DFT results

[DFT-PBEsol] Nb2CoIrNi8 (P-4m2), 1 + 1 superlattice: formation energy per atom = -0.22 eV atom⁻¹
[DFT-r2SCAN] tetragonal Ta₆RhSb (#115), 2 + 2 superlattice: V/N = 17.7 A^3/atom
[PBEsol+DMFT] tetragonal NiPtAl₄ (#123), 1 + 1 superlattice: highest long-lived on-site d-electron moment in the paramagnetic (PM) phase = 0.017 Bohr magnetons, maximum instantaneous local moment of a d shell = 0.933 Bohr magnetons, effective mass enhancement = 1.030
[DFT-HSE06] orthorhombic BaSrCuO₃ (#59), 2 + 2 superlattice (remark: doubtful): highest spin magnetic moment among all atomic sites = 0.191 Bohr magnetons
[DFT-HSE06] Sn3Pb3Se2Te4 (Pm): formation energy per atom = -0.41 eV atom⁻¹
[DFT-PBEsol] tetragonal MgZnSi (#131), 1 + 1 superlattice: near-Fermi-level density of states (DOS, window half-width ≈ 0.4 eV) = 0.195 states/eV per atom, shear modulus (VRH average) = 34.25 GPa, polycrystalline Young's modulus (Hill) = 87.44 GPa, Poisson's ratio (Voigt–Reuss–Hill average) = 0.276, isotropic aggregate VP = 5.639 km s⁻¹, polycrystalline transverse sound velocity = 3.135 km s⁻¹
[DFT-r2SCAN] orthorhombic TaTiW₂ (#51), 2 + 2 superlattice: optical reflectivity at a wavelength of 589 nm = 44.87 %, RI at 589 nm = 2.669, optical constant k at λ = 589 nm = 2.430, RI at 193 nm = 1.239, optical constant k at λ = 193 nm = 3.099
[PET-OMat-S+D3(BJ) (machine-learned potential)] rock salt KBr: V/N = 35.4 A^3/atom [lab value: volume = 35.69 Å³/atom (diffraction)]